Calculated properties

When tetragonal CoFe4 (space group I4/mmm, no. 139) is calculated with r²SCAN, the volume per atom is 11 Å³ per atom.
We ran r²SCAN on cubic ZnMg2Sc (space group F-43m, no. 216) and found that its volume per atom is 20 Å³ per atom.
We ran HSE06+D3 on orthorhombic PbRb2O3 (space group Cmc21, no. 36) and found that its volume per atom is 19 Å³ per atom. In experiments on it, the volume is 20.34 Å³/atom (diffraction).
When orthorhombic CoMoB (space group Pnma, no. 62) is calculated with GGA-PBEsol, the volume per atom is 10 Å³ per atom. In the lab, it shows a volume of 10.39 Å³/atom (diffraction).
We ran HSE on SrGeO3 (space group P-1) and found that its volume per atom is 15 Å³ per atom. In the lab, it shows a volume of 15.06 Å³/atom (diffraction).
When hexagonal W3Ta2N6 (space group P63/mcm, no. 193) is calculated with r²SCAN, the volume per atom is 11 Å³ per atom.
When tetragonal Ba2S3 (space group I41md, no. 109) is calculated with r2SCAN+rVV10, the volume per atom is 28 Å³ per atom.
We ran r2SCANh on Cu2CdSiSe3S (space group Cm) and found that its volume per atom is 21 Å³ per atom.
We ran r²SCAN on cubic TiZrC (space group F-43m, no. 216) and found that its volume per atom is 16 Å³ per atom.
When trigonal Pb3TeSe2 (space group P-3m1, no. 164) is calculated with vdW-DF3-opt2, the volume per atom is 31 Å³ per atom.
We ran r2SCAN+U on Mg3SnV16O36 (space group I4) and found that its volume per atom is 12 Å³ per atom.
When Pd2Al (space group Cmmm) is calculated with r²SCAN, the volume per atom is 14 Å³ per atom.